Simulation summary

* spinel Sn$_{3}$N$_{4}$ (Fd$\bar{3}$m): RPBE B$_{0}$ 148 GPa [measured: bulk modulus 149 GPa (γ, spinel, equation of state)]
* delafossite PdCoO$_{2}$: PET-MAD, Reuss's bound at 300 K, on a structure that the potential relaxed and DFT didn't B$_{0}$ 214 GPa [measured: bulk modulus 224 GPa (delafossite, 3rd-order Birch-Murnaghan fit, high-pressure XRD)]
* rhombohedral LaAlO3 (R-3c): r²SCAN+D4 B$_{0}$ 204 GPa [measured: bulk modulus 177 GPa (rhombohedral perovskite, XRD)]
* orthorhombic TiYO$_{3}$: SCAN B$_{0}$ 195 GPa [measured: bulk modulus 163 GPa (orthorhombic perovskite (GdFeO3 type), 295 K, synchrotron powder XRD in diamond-anvil cell)]